1. Y2MgTe4 (R-3m): r2SCAN+rVV10 average volume per atom 32.5 Å³/atom
2. In<sub>6</sub>TeO<sub>12</sub> (#148): r2SCAN average volume per atom 12.3 Å³/atom
3. CdBaRb<sub>2</sub>F<sub>6</sub> (#4): r2SCAN average volume per atom 19.9 Å³/atom
4. Ir2Ga9 (Pc): r2SCAN average volume per atom 16.4 Å³/atom [measured: volume 16.48 Å³/atom (diffraction)]
5. PaSrF<sub>7</sub> (#11): r2SCAN average volume per atom 14.7 Å³/atom
6. PtLaGe (#62), without spin polarization: r2SCAN average volume per atom 21.8 Å³/atom
7. Ni3Sb (Pmmn): PBEsol average volume per atom 12.4 Å³/atom [measured: volume 13.02 Å³/atom (diffraction)]
8. Ni3Sn-type CdMg<sub>3</sub>: r2SCAN average volume per atom 21.4 Å³/atom
9. Cu4TiTe4 (P-43m): r2SCAN+rVV10 average volume per atom 23.4 Å³/atom
10. Sn<sub>3</sub>Ir<sub>2</sub>RhTh<sub>3</sub> (#187): r2SCAN average volume per atom 23.4 Å³/atom
11. Ca2NiPt (Pm-3m): r2SCAN average volume per atom 20.5 Å³/atom
12. Ru<sub>2</sub>LuSi<sub>2</sub> (#139): r2SCAN+rVV10 average volume per atom 16.0 Å³/atom [measured: volume 16.11 Å³/atom (diffraction)]